Computed values

monoclinic AgMgSiTe3 in C2/m was studied in r²SCAN+rVV10, where its net magnetic moment equals 0.0 μB per atom.
A (100)-oriented surface of cubic Ba4TiBi4 in P-43n was studied in r²SCAN+rVV10, where its surface energy equals 0.7 J/m².
Within DFT (r2SCAN), a (011)-oriented surface of orthorhombic TaNbO5 in Pnma is found to have a surface energy of 0.6 J/m².
Sc2Hf5Nb3C10 in P21/m was studied in DFT (r2SCAN), where its bulk modulus equals 248 GPa.
Within DFT (r2SCAN), a (01-12)-oriented surface of trigonal Ir3Ge2 in P-3m1 (slab: large) is found to have an adsorption energy of H2O by r2SCAN of -0.35 eV, an adsorption energy of NH3 by r2SCAN of -0.94 eV and an adsorption energy of H2O less that of NH3 by r2SCAN of 0.59 eV.
Within hybrid DFT (HSE06), triclinic NaSr4GdYAl(BO3)6 in P1 is found to have a calculated least direct gap of 6.66 eV.
Within DFT (r2SCAN), a (001)-oriented surface of tetragonal V2O5 (vanadium pentoxide) in P4/n is found to have an ionization potential of 8.5 eV.
Within r²SCAN+rVV10, CsGaAs4 in Pnma (remark: with most of the surface rearranged) is found to have a mean surface energy of the equilibrium shape of 0.62 J/m², a share of the equilibrium shape on its main form of face of 23 %, a flatness of the equilibrium shape of 1.15, an elongation of the equilibrium shape of 1, a sphericity of the equilibrium shape of 0.95 and a formation energy of a 5 nm particle of -0.284 eV per atom.
Within r²SCAN+rVV10, orthorhombic CsCuUTeSe2 in Cmcm is found to have a net magnetic moment of 0.0 μB per atom.
Within DFT (r2SCAN), tetragonal IrV2O6 in P42/mnm is found to have a largest atomic moment of 0.61 μB, a magnetisation of 0.13 T, a size of the spin polarisation at Fermi level of 100 % and a lead of parallel spins over the best other order of 9 meV per magnetic atom.
Within hybrid DFT (HSE06), orthorhombic NaGdSi2N4 in Pca21 is found to have a formation energy of -1.2 eV per atom.
As measured, AlO(OH) (Pnma) has a bulk modulus of 145.3 GPa (ultrasonics by Haussühl). diaspore (aluminum oxyhydroxide) was studied in DFT (r2SCAN), where its bulk modulus equals 155 GPa.